First-principles data

Within rVV10, C14H16N2S6 (P-1, No. 2) (at 4 GPa) (remark: doubtful: the cell isn't fully relaxed) is found to have a calculated lowest direct bandgap of 1.097 eV.

Experiment gives unstrained CoIn2 (Fddd) a volume of 18.46 Å³/atom (diffraction). Within HSE06 hybrid DFT, CoIn2 (Fddd, No. 70) (+1.5% uniaxial strain along [001]) is found to have a volume of 18 Å3/atom.

MnIr3Al2 (P-3m1, No. 164) (at 20 GPa) was studied in DFT-LDA, where its electronic density of states near the Fermi level (within about 0.2 eV) equals 0.325 states/eV per atom, its spin polarization ratio near the Fermi energy equals 97.65 %, its maximum site-projected spin moment equals 3.104 Bohr magnetons, its MAE (positive for easy axis) equals 0.122 meV/atom, its MCA energy density (+ easy axis, − easy plane) equals 1.585 MJ/m³ and its local orbital moment on the most magnetic species equals 0.094 Bohr magnetons.

CuAgPO3 (Pc, No. 7) was studied in GW (G₀W₀@r2SCAN), where its calculated lowest direct bandgap equals 2.035 eV.

Within rSCAN, Pd7PbP2 (I4/mmm) (-1.2% biaxial strain in the (001) plane) (remark: doubtful) is found to have an electronic density of states near the Fermi level (within about 0.2 eV) of 0.405 states/eV per atom.

NO2 (nitrogen(IV) oxide) (P-1, No. 2) (at 4.5 GPa) was studied in r2SCAN+rVV10, where its calculated bandgap equals 2.6 eV.

Within r2SCAN meta-GGA, RhCo3Ni2Pt6 (I4/mmm, No. 139) (remark: doubtful) is found to have a formation energy from the elements of -0.1 eV per atom.

CrMg3 (I4/mmm, No. 139) was studied in DFT (PBEsol), where its volume equals 20 Å3/atom.

Zr2Nb2B3 (C2/m, No. 12) was studied in HSE06 hybrid DFT, where its calculated bandgap equals 0.0 eV.

Within DFT-LDA, PbSn2S3 (Immm, No. 71) is found to have a volume of 24 Å3/atom.

BaPb5 (P6/mmm) was studied in HISS, where its volume equals 33 Å3/atom.

Within MACE-MPA-0 (machine-learned potential), Fe5Pt3 (I4/mmm, No. 139) is found to have a G_Hill of 75.01 GPa, a Hill-averaged Young's modulus of 200.5 GPa, a stiffness matrix element C11 of 277.3 GPa, a stiffness matrix element C12 of 149.6 GPa, a stiffness matrix element C13 of 184.7 GPa and a stiffness matrix element C33 of 248.0 GPa.

Within r2SCAN meta-GGA, CoVO4 (P2/c, No. 13) is found to have a crystal density of 5.351 g/cm^3, a nearest-neighbor distance averaged over all atoms of 1.830 angstrom, a cell length a of 4.259 angstrom, a b of 5.347 angstrom, a unit-cell edge length c of 4.739 angstrom and a conventional unit cell angle β of 90.34 °.

Within HSE06 hybrid DFT, MgZn4SSe4 (R3m, No. 160) (+1.5% biaxial strain in the (10-10) plane) is found to have a calculated bandgap of 2.4 eV.

CrSn4C5 (P3m1, No. 156) was studied in r2SCAN+rVV10, where its magnetic moment equals 0.2 Bohr magnetons per atom.

BaLaMn2S5 (P4/mmm, No. 123) (-1.5% biaxial strain in the (001) plane) was studied in r2SCAN meta-GGA, where its magnetic moment equals 1.0 Bohr magnetons per atom.

Within DFT (PBEsol), Sr2Au2Bi (Cmmm, No. 65) is found to have a volume of 27 Å3/atom.

When ZrO2 (P21/c) is measured, the band gap is 5.5 eV. Within GW (G₀W₀@r2SCAN), monoclinic zirconium(IV) oxide is found to have a calculated bandgap of 5.3 eV.

Within MACE-MPA-0 (machine-learned potential), Mg2HgZnS4 (R3m) is found to have a volume of 23 Å3/atom.

Within PET-OMat-S (machine-learned potential), MgCd2Te3 (Cm, No. 8) (Cm order) is found to have a relative energy E_rel (reference: Cc ordering) of 0.311 meV/atom.

In the lab, TiSe2 (P-3m1) at ambient pressure shows a volume of 21.60 Å³/atom (diffraction). Within r2SCAN+rVV10, 1T-TiSe2 (P-3m1) (at 0.5 GPa) is found to have a volume of 22 Å3/atom.

Within r2SCAN meta-GGA, Mg2TiSiN4 (Pmc21) is found to have a volume of 11 Å3/atom.

Within r2SCAN meta-GGA, Fe3Co (Immm) is found to have a volume of 11 Å3/atom.

Within PET-OMAD-S (machine-learned potential), K2CdSnI6 (R3, No. 146) is found to have an incompressibility of 19 GPa.

Within DFT (PBEsol), BaInO3 (Pm-3m, No. 221) is found to have a calculated bandgap of 0.0 eV.

Within GFN1-xTB (tight binding), Pb5SnSe6 (P-3m1, No. 164) is found to have a volume of 25 Å3/atom.

Within HSE06 hybrid DFT, V3Ga (vanadium-gallium) (P63/mmc, No. 194) (on the lattice of V3Sn) is found to have an electronic density of states near the Fermi level (within about 0.2 eV) of 0.532 states/eV per atom, a spin polarization ratio near the Fermi energy of 12.54 % and a maximum site-projected spin moment of 0.894 Bohr magnetons.

Experiment gives unstrained TaPt3 (Pmmn) a volume of 15.39 Å³/atom (diffraction). Within TM, TaPt3 (Pm-3m, No. 221) (+1% biaxial strain in the (110) plane) is found to have a volume of 16 Å3/atom.

SrAuBi (I41md, No. 109) was studied in r2SCAN meta-GGA, where its calculated bandgap equals 0.0 eV.

Within PBEsol+D3(BJ), BaSrSbBr (R3m) is found to have a formation energy from the elements of -1.6 eV per atom.

As measured, unstrained SrTa2O6 (Pnma) has a volume of 13.12 Å³/atom (diffraction). SrTa2O6 (strontium metatantalate) (C2/m, No. 12) (+1% biaxial strain in the (100) plane) was studied in DFT (PBEsol), where its volume equals 15 Å3/atom.

Ni4SnSb (P4mm, No. 99) was studied in r2SCAN meta-GGA, where its cell length a equals 3.746 angstrom, its unit-cell edge length c equals 6.072 angstrom, its crystal density equals 9.261 g/cm^3, its nearest-neighbor distance averaged over all atoms equals 2.520 angstrom, its distance from nickel to the closest atom in its first coordination shell equals 2.497 angstrom and its maximum distance from Ni to its first-shell neighbors equals 2.656 angstrom.